Calculated properties

crystal  symmetry  system  theory  computed smallest direct gap [eV]  experiment
rhombohedral B$_6$P  No. 166  -  optB88-vdW  2.60  -
orthorhombic CsYCdSe$_3$  No. 63  lattice parameters and atomic positions from r2SCAN+rVV10  G0W0@PBE  3.45  optical gap = 2.54 eV (for light along the 11.1 Å axis, at an unstated temperature, by optical absorption, on a single crystal)
MnWO4  P2/c  -  HSEsol  3.41  -
orthorhombic Al$_2$W$_3$O$_{12}$  -  -  RPBE  4.47  -
orthorhombic K$_2$CuNbS$_4$  No. 70  -  PBEsol  2.20  -
portlandite (Ca(OH)$_2$)  -  -  HSE06  5.88  -
Mn15Si26  I-42d  on the r2SCAN structure  HSE06  0.43  band gap = 0.7 eV (single crystal, thermal gap, extrapolated to 0 K, corrected for MnSi precipitates, resistivity vs temperature)
orthorhombic Sr$_2$SnS$_3$F$_2$  No. 62  -  vdW-DF3-opt2  1.91  -
monoclinic NaAsS$_2$  No. 14  -  HSEsol  2.09  band gap = 2.23 eV
Ba2BiInS5  Cmc21  -  PBEsol  1.77  -
marcasite-type RuAs2  Pnnm  -  optB86b-vdW  0.79  -
α′-Ga$_2$S$_3$  No. 9  -  vdW-DF3-opt2  1.62  band gap = 3.2 eV
zincblende BeSe  No. 216  -  rev-vdW-DF2  4.23  smallest direct gap = 5.5 eV (zincblende, direct gap at zone centre)
rhombohedral TlBiS$_2$  No. 166  lattice parameters and atomic positions from r2SCAN+rVV10  r2SCANh  1.00  band gap = 0.4 eV
orthorhombic KFeO$_2$  No. 61  -  B3LYP  4.65  -
monoclinic CsSbS$_2$  No. 14  lattice parameters and atomic positions from r2SCAN+rVV10  CAM-B3LYP  5.40  -
orthorhombic BaSn$_2$S$_5$  No. 56  lattice parameters and atomic positions from r2SCAN+rVV10  CAM-B3LYP  5.16  -
rocksalt AgBr  -  single point on the r2SCAN geometry  B3LYP  4.05  AgBr (phase not stated): smallest direct gap = 4.44 eV (4.2 K, exciton peak plus binding energy, optical absorption)
chalcopyrite MgSiP$_2$  No. 122  single point on the r2SCAN geometry  DD-RSH-CAM  2.18  band gap = 2.34 eV (chalcopyrite, UV-vis-NIR transmittance)
elpasolite Cs$_2$AgSbCl$_6$  -  -  HSE06, corrected for spin-orbit coupling  3.23  -
triclinic La$_4$Cu$_6$MnS$_{10}$  No. 2  single point on the r2SCAN geometry  PBEsol-1/2  2.16  -
orthorhombic TlTaS$_3$  No. 62  -  rev-vdW-DF2  0.42  optical gap = 0.78 eV (at an unstated temperature)
cubic perovskite KMnF$_3$  No. 221  -  r2SCAN+rVV10  3.34  -
orthorhombic MgCr$_2$O$_4$  No. 63  -  HSE06+D3  4.24  MgCr2O4 (Fd-3m): band gap = 3.1 eV (nanostructure)